Simulation summary

Task: estimate the PET-OMat-S+D3(BJ) (machine-learned potential) result for 1T-HfSe2 (space group P-3m1).
Answer: shear modulus (VRH average) 28.67 GPa, Hill-averaged Young's modulus 69.32 GPa, C11 123.2 GPa, C12 27.46 GPa, C13 11.41 GPa and C33 49.68 GPa

Task: estimate the DFT (PBEsol) result for a neutral Se vacancy (site 2 of 3) in beta-Ga2Se3 (space group Cc) (30-atom cell).
Answer: mean outward NN displacement Δr around the defect -0.414 Å and maximum change in position of a host atom 0.547 Å

Task: estimate the r2SCAN+SOC result for a (100)-oriented surface of SnGe (space group Fmmm) (slab thickness = 11.0 Å) (remark: doubtful).
Answer: D(E) averaged from about 0.2 eV below to about 0.2 eV above E_F 0.403 states/eV per atom

Q: What does DFT (PBE) give for IrCuAl4 (space group I422) (remark: doubtful)?
A: The D(E) averaged from about 0.2 eV below to about 0.2 eV above E_F is 0.360 states/eV per atom.

Q: What does DFT (PBEsol) give for WO3 (space group R-3m)?
A: The a is 5.386 Å, the unit-cell edge length c is 6.595 Å, the volumetric mass density is 6.970 g cm⁻³, the mean nearest-neighbour (NN) spacing is 1.904 Å and the average distance from W to its 6 nearest neighbors is 1.904 Å.
Measurements on WO3 (P21/c) find a density of 7.16 g/cm³ (specific gravity).

Q: What does rev-vdW-DF2 give for a two-dimensional (2D) nanosheet of alpha-GeS (1 monolayer)?
A: The effective mass of electrons is 0.91 m_0.

Task: estimate the DFT (PBEsol) result for a (11-20)-oriented surface of GaAl2As3 (space group P3m1) (slab thickness = 8.0 Å).
Answer: calculated energy band gap 1.01 eV

Q: What does DFT (PBE) give for the (001) surface of BaAg2SnS4 (space group I222) (4.2 Å film)?
A: The ionization potential is 5.71 eV.

Task: estimate the PW91 result for a (11-20)-oriented surface of CdHgSTe (space group P3m1) (slab thickness = 4.4 Å) (remark: doubtful: it includes the strain energy of another functional's geometry).
Answer: surface energy γ 0.09 J m-2

Q: What does DFT-LDA give for a (11-20)-oriented surface of wurtzite InN (slab thickness = 5.2 Å)?
A: The ionization potential is 5.49 eV.

Task: estimate the PET-OMat-S (machine-learned potential) result for a (010)-oriented surface of Ca2PtZn (space group Amm2) (slab thickness = 6.3 Å).
Answer: surface energy γ 0.67 J m-2

Task: estimate the DFT (PBE) result for B1 RbBr.
Answer: calculated max. energy gap near E_F 4.186 eV and calculated E_LUMO − E_HOMO 4.186 eV
Experimentally, it has a band gap of 7.2 eV (rock salt, mostly low-temperature values).

Q: What does PBE+D3 give for a lead-for-aluminum substitution in InAlTe3 (space group R-3) (on 1 of 6 sublattice sites) (remark: doubtful: it includes the strain energy of another functional's geometry)?
A: The substitution energy is 1.15 eV.

Task: estimate the PBE+D4 result for the (100) surface of CaN2 (space group I4/mmm) (8.9 Å film) (remark: doubtful: it includes the strain energy of another functional's geometry).
Answer: surface energy γ 0.78 J m-2

Q: What does PET-OMat-S (machine-learned potential) give for CoAs2 (space group P21/c)?
A: The E_f is -0.31 eV per atom.
In the lab, it shows a formation enthalpy of -92.1 kJ/mol.

Q: What does DFT (PBEsol) give for a (110)-oriented surface of zincblende GaBi (slab thickness = 17.9 Å) (remark: doubtful)?
A: The D(E) averaged from about 0.2 eV below to about 0.2 eV above E_F is 0.056 states/eV per atom.

Q: What does DFT-LDA give for Ga2AlP2As (space group P3m1)?
A: The calculated energy band gap is 1.23 eV.

Task: estimate the rev-vdW-DF2 result for the neutral antimony self-interstitial in GeBiSb3Te7 (space group P3m1) (cell size N_atoms = 36).
Answer: calculated E_LUMO − E_HOMO 0.000 eV

Q: What does r2SCAN+rVV10 give for WSiC2 (space group P3m1)?
A: The D(E) averaged from about 0.4 eV below to about 0.4 eV above E_F is 0.325 states/eV per atom.

Task: estimate the DFT (PBE) result for a neutral nitrogen vacancy defect in In2PN (space group P-4m2) (cell size N_atoms = 32).
Answer: calculated max. energy gap near E_F 0.266 eV and calculated E_LUMO − E_HOMO 0.000 eV

Task: estimate the DFT (PBE) result for Al5CuNi4 (space group C2/m).
Answer: atomic volume 13.2 Å3/atom

Task: estimate the BLYP result for a (001)-oriented surface of rocksalt NiH (slab thickness = 9.3 Å).
Answer: work function 4.08 eV

Q: What does PET-OMat-S+D3(BJ) (machine-learned potential) give for GaS (space group R-3m)?
A: The atomic volume is 21.5 Å3/atom.
In the lab, GaS (P63/mmc) shows a volume of 21.57 Å³/atom (diffraction).

Q: What does DFT (PBE) give for a (110)-oriented surface of NiAg2Al3 (space group P4/mmm) (slab thickness = 6.3 Å)?
A: The calculated energy band gap is 0.00 eV.

Task: estimate the RPBE result for HfZrTi2Ge4Si4 (space group C2) (remark: doubtful: it includes the strain energy of another functional's geometry).
Answer: E_f -0.39 eV per atom

Q: What does DFT (PBE) give for a (110)-oriented surface of Ta2NbC3 (space group I4/mmm) (slab thickness = 4.5 Å)?
A: The work function is 3.33 eV.

Task: estimate the DFT-LDA result for a neutral silicon-on-nickel antisite (site 1 of 2) in CoNi3Si8 (space group Cmmm) (cell size N_atoms = 24).
Answer: D(E) averaged from about 0.4 eV below to about 0.4 eV above E_F 0.280 states/eV per atom

Task: estimate the r2SCAN+D3(BJ) result for the neutral hydrogen interstitial in Hf3SSe5 (space group P3m1) (cell size N_atoms = 36) (remark: doubtful: the moment doesn't fit the electron count, so bands are partly filled on this k-mesh).
Answer: calculated max. energy gap near E_F 0.289 eV and calculated E_LUMO − E_HOMO 0.000 eV

Q: What does DFT (PBE) give for a (11-20)-oriented surface of Sr2H3I (space group P-3m1) (slab thickness = 8.5 Å)?
A: The vertical distance between the film's topmost and bottommost nuclei is 6.904 Å and the shortest nearest-neighbor distance is 2.354 Å.

Task: estimate the DFT (PBE) result for a (110)-oriented surface of Ti2CN (space group P4/mmm) (slab thickness = 4.2 Å).
Answer: D(E) averaged from about 0.2 eV below to about 0.2 eV above E_F 0.391 states/eV per atom

Task: estimate the HSE06@PBE result for rutile HfO2.
Answer: calculated energy band gap 5.84 eV
Measurements on HfO2 (phase not stated) find a band gap of 6.0 eV (gate oxide).

Q: What does DFT (PBEsol) give for a (10-10)-oriented surface of ScHfSi (space group P63/mmc) (slab thickness = 8.1 Å)?
A: The surface energy γ is 1.74 J m-2.